DFT results

According to PBE, Ru₃CoSi₄ [Pm, No. 6] (at 4 GPa) has a largest Si–ligand distance in the first coordination shell of 2.932 Å and a change in cell volume of -1.835 %. At the rev-vdW-DF2 level, Ga₃B₃N₄Sb₂ [P6̄m2, No. 187] shows a formation energy of 1.61 eV atom⁻¹. At the PBE level, zinc-blende CdS [F4̄3m, No. 216] (+1.5% strain along the [111] axis, no transverse cell relaxation) shows a frequency of the lowest Γ-point optical mode (negative values denote imaginary frequencies) of 210.6 cm-1. At the r²SCAN level, Zn₂CdMg₃Se₆ [P3m1, No. 156] ([11̄00]–[0001] shear strain: +3.38%) shows an orientationally averaged effective hole mass (harmonic average) of 0.509 m_0, a strain-induced change in total energy of 1.444 meV per atom and a stress in shear of 0.531 GPa. According to Stillinger-Weber (force field), ordered Hg₀.₅Zn₀.₅S₀.₇₅Se₀.₂₅ [Pm, No. 6] has a frequency of the lowest Γ-point optical mode (negative values denote imaginary frequencies) of 55.37 cm-1. At the PBEsol level, ordered Ga₀.₂Al₀.₈P₀.₄Sb₀.₆ [R3m, No. 160] (ε_biax = -2.25% in the (101̄0) plane) shows a volume of 24.7 Å³/atom. According to rev-vdW-DF2, SnPbSSe [Pm, No. 6] has an electron effective mass of 0.18 m_0. According to PBE, Sb2AlGaN4 [Pm] has an avg. NN distance at the Sb site (4 neighbors) of 2.358 Å. According to HSE06, ordered Hf₀.₅Ti₀.₅Cl₄ [P2, No. 3] (+3% strain along the [001] axis, no transverse cell relaxation) has a calculated VBM–CBM gap of 3.67 eV. According to LDA, TaO₂F [P4/mmm, No. 123] has a calculated lowest direct bandgap of 2.457 eV. In the lab, TaO2F (perovskite-type with empty A site, Pm-3m) shows a band gap of 4.1 eV (powder, diffuse reflectance). At the PBEsol level, ZrSi3O8 [C2] shows a volume of 17.8 Å³/atom. According to BLYP, CuPt-ordered GaSb₀.₅As₀.₅ (remark: doubtful) has a density of electronic states g(E) within roughly 0.2 eV on either side of the Fermi level of 0.048 states/eV per atom. At the rev-vdW-DF2 level, PtW₃S₈ [P6̄m2, No. 187] shows a formation energy of -0.67 eV atom⁻¹. At the r²SCAN+rVV10 level, MnFePt2 [I-4m2] (-1.5% uniaxial strain along [001], other dimensions held) shows a density of electronic states g(E) within roughly 0.2 eV on either side of the Fermi level of 0.494 states/eV per atom, an average electron speed at the Fermi level of 4.358 10⁵ m/s, a near-EF spin polarization of 42.55 % and a highest spin magnetic moment among all atomic sites of 3.887 μB. According to PBEsol, rock-salt SnTe (ε_biax = -1% in the (001) plane) has a frequency of the lowest Γ-point optical mode (negative values denote imaginary frequencies) of 34.49 cm-1. According to PET-OMAD-S (machine-learned potential), ordered Ta₁.₅Nb₀.₅O₅ [Pm, No. 6] (ε_biax = -3.6% in the (001) plane) has a strain-induced change in total energy of 21.67 meV per atom and an avg. in-plane stress (+ = tension) of -5.021 GPa. According to LDA, AlBN2 [P-4m2] (+3.6% shear strain between [100] and [001]) has a strain-induced change in total energy of 7.026 meV per atom and a stress in shear of 7.894 GPa. According to r²SCAN, ordered Cd₀.₅Zn₀.₅S₀.₅Se₀.₅ [P3m1, No. 156] (at 4 GPa) has a calculated VBM–CBM gap of 1.21 eV. Experimentally, Cd0.5Zn0.5S0.5Se0.5 (wurtzite, P63mc) has a band gap of 2.45 eV (film, 300 K, optical transmission). At the PBE level, SnGe3O8 [Cmmm] (-3% uniaxial strain along [001]) shows a largest Sn–ligand distance in the first coordination shell of 2.097 Å and a strain averaged over the two transverse directions of 1.149 %. According to MACE-MPA-0 (machine-learned potential), Al₂CuIr [P4/mmm, No. 123] has a frequency of the lowest Γ-point optical mode (negative values denote imaginary frequencies) of 97.86 cm-1. At the PBEsol level, VTaN₂ [P6̄, No. 174] (remark: doubtful) shows a density of electronic states g(E) within roughly 0.4 eV on either side of the Fermi level of 0.238 states/eV per atom. According to Buckingham (force field), rutile TiO₂ has an E − E(P6422) of -517.9 meV per atom. According to PBEsol, GaScYN₃ [P3m1, No. 156] (uniaxial [112̄0] strain of +1%) has a strain averaged over the two transverse directions of -0.321 %. At the PBE level, Ta₅O₁₂ [C2, No. 5] shows a volume of 17.0 Å³/atom.